DFT results

Formula & Symmetry & System & lab value & Method & Remark & Result \\
\hline
indium gallium sulfide InGaS3 & R3c & (0001) biaxial strain, ε = +1.5% & - & DFT (PBEsol) & - & lowest optical-branch frequency at the BZ center (negative for an imaginary mode) 64.12 cm^-1 \\
BiSbSe2Te & R3m & - & - & DFT (LDA) & - & G_Hill 28.65 GPa; aggregate Young's modulus Y (VRH) 71.46 GPa; elastic stiffness coefficient c11 93.24 GPa; elastic stiffness coefficient c12 27.86 GPa; elastic stiffness coefficient c13 32.03 GPa \\
ZrO2 & Pca21 & - & ZrO2 (phase not stated): formation enthalpy = -1090 kJ/mol (298 K) & DFT (PBE) & - & formation energy -3.44 eV atom⁻¹ \\
cubic ReO3 & - & - & - & revPBE & doubtful & density of electronic states g(E) within roughly 0.2 eV on either side of the Fermi level 0.223 states/eV per atom \\
intermetallic Cu4InBi & P-6m2 & - & - & SCAN & - & density of electronic states g(E) within roughly 0.2 eV on either side of the Fermi level 0.302 states/eV per atom \\
TaMoGeSi3 & P4mm & - & - & PET-OMat-S (machine-learned potential) & - & bulk modulus B 178 GPa \\
NiV2O6 & - & sheet, +1% biaxial strain in its plane & - & DFT (PBEsol) & doubtful & average electron effective mass 3.34 m_e \\
lead cadmium telluride PbCdTe2 & R-3m & - & - & DFT (PBEsol) & - & density of electronic states g(E) within roughly 0.2 eV on either side of the Fermi level 0.114 states/eV per atom \\
Si2N2O & Cmc21 & -2% uniaxial strain along [100] & - & DFT (PBE) & - & d_max from O to its first coordination shell 1.631 angstrom; mean ε_trans 0.421 % \\
barium manganese arsenide BaMn2As2 & I4/mmm & (001) biaxial strain, ε = -1% & unstrained BaMn2As2 (ThCr2Si2 type, I4/mmm): ordered moment = 3.9 μB (for Mn) & DFT (PBEsol) & - & largest local magnetic moment (spin contribution) 3.156 μ_B; energy difference ΔE with respect to the unstrained lattice 1.425 meV per atom; mean in-plane stress (negative in compression) -1.001 GPa \\
cubic BaTiO3 & Pm-3m & +1.2% biaxial strain in the (111) plane & unstrained BaTiO3 (Pm-3m): volume = 13.61 Å³/atom (diffraction) & DFT (PBE) & - & cell volume per atom 13.3 Å³/atom \\
Ca2ScFe3O8 & P4/mmm & - & - & DFT (r2SCAN) & - & magnetization M 0.00 μ_B/atom \\
strontium calcium hydride SrCaH4 & Pmn21 & - & - & DFT (LDA) & - & computed minimum direct band gap 3.464 eV \\
TiMo & Pm-3m & on the lattice of WMo & - & SevenNet-0 (machine-learned potential) & without LO-TO splitting & maximum zone-center phonon frequency (no LO-TO splitting) 143 cm^-1 \\
hafnium titanium nitride HfTiN & Cmmm & - & - & DFT (PBE) & - & unit cell dimension a 7.033 angstrom; unit-cell edge length b 7.545 angstrom; lattice constant c 3.152 angstrom; theoretical density 9.544 g/cm3; average nearest-neighbor distance 2.140 angstrom \\
sodium gold oxide NaAuO2 & C2/m & - & - & PBE+U & - & cell volume per atom 14.1 Å³/atom \\
Cu & Fm-3m & - & a = 3.61 Å (fcc, 298 K), density = 8.92 g/cm³ (annealed) & DFT (PBE) & - & unit cell dimension a 3.633 angstrom; theoretical density 8.805 g/cm3; average nearest-neighbor distance 2.569 angstrom \\
WSSe & - & sheet & - & LAK & doubtful & ionization potential 6.01 eV \\
WMo3O12 & Pm & -0.75% uniaxial strain along [100] & - & HSE06@PBE & - & computed minimum direct band gap 3.771 eV \\
intermetallic MnFe2 & P-3m1 & (0001) biaxial strain, ε = +1.5% & - & MEAM (force field) & - & energy difference ΔE with respect to the unstrained lattice 4.781 meV per atom; mean in-plane stress (negative in compression) 4.192 GPa \\
h-BN & - & +2.4% (0001) biaxial strain, out-of-plane dimension fixed & - & DFT (LDA) & - & energy difference ΔE with respect to the unstrained lattice 33.50 meV per atom; mean in-plane stress (negative in compression) 24.20 GPa \\
Ge13Si3 & Cm & -0.5% uniaxial strain along [010] & - & DFT (PBE) & - & d_max from Si to its first coordination shell 2.458 angstrom; mean ε_trans 0.091 % \\
SnZrO3 & Pm-3m & - & - & PBE+U & - & Voigt-Reuss-Hill Poisson ratio ν_VRH 0.298; polycrystalline longitudinal sound velocity 6.580 km s⁻¹; isotropic aggregate V_S 3.528 km s⁻¹; θ_D from elastic constants 480.7 K \\
FeAl2B6 & C2/m & - & - & DFT (PBEsol) & - & unit cell dimension a 8.115 angstrom; unit-cell edge length b 2.968 angstrom; lattice constant c 6.105 angstrom; theoretical density 3.973 g/cm3; average nearest-neighbor distance 1.908 angstrom; conventional unit-cell parameter β 96.82 deg \\
intermetallic Cu6SnPb & Pmm2 & - & - & optB88-vdW & - & cell volume per atom 16.3 Å³/atom \\
yttrium indium nitride YIn2N3 & C2/c & (001) biaxial strain, ε = -1.5% & - & PBE0@PBE & - & computed minimum direct band gap 2.714 eV \\
Pb3Ge2S5 & R-3m & - & - & DFT (PBEsol) & - & cell volume per atom 22.9 Å³/atom \\
cubic AlP & - & - & smallest direct gap = 3.62 eV & HSEsol & - & computed minimum direct band gap 4.122 eV \\
Pb2Ga & I4/mmm & - & - & DFT (PBEsol) & without LO-TO splitting & maximum zone-center phonon frequency (no LO-TO splitting) 113 cm^-1 \\
Ca2SnPCl3 & P4/mmm & using the Ca2SnPBr3 cell parameters & - & rev-vdW-DF2 & doubtful: the k-mesh, or the interpolation on it, may be too coarse & density of electronic states g(E) within roughly 0.2 eV on either side of the Fermi level 0.111 states/eV per atom \\
titanium tantalum niobium carbide TiTa2NbC4 & R3m & (0001) biaxial strain, ε = +2% & - & DFT (PBEsol) & - & density of electronic states g(E) within roughly 0.2 eV on either side of the Fermi level 0.327 states/eV per atom; energy difference ΔE with respect to the unstrained lattice 16.35 meV per atom; mean in-plane stress (negative in compression) 11.91 GPa \\
Al2PSb & P-4m2 & - & - & SevenNet-l3i5 (machine-learned potential) & - & cell volume per atom 25.4 Å³/atom \\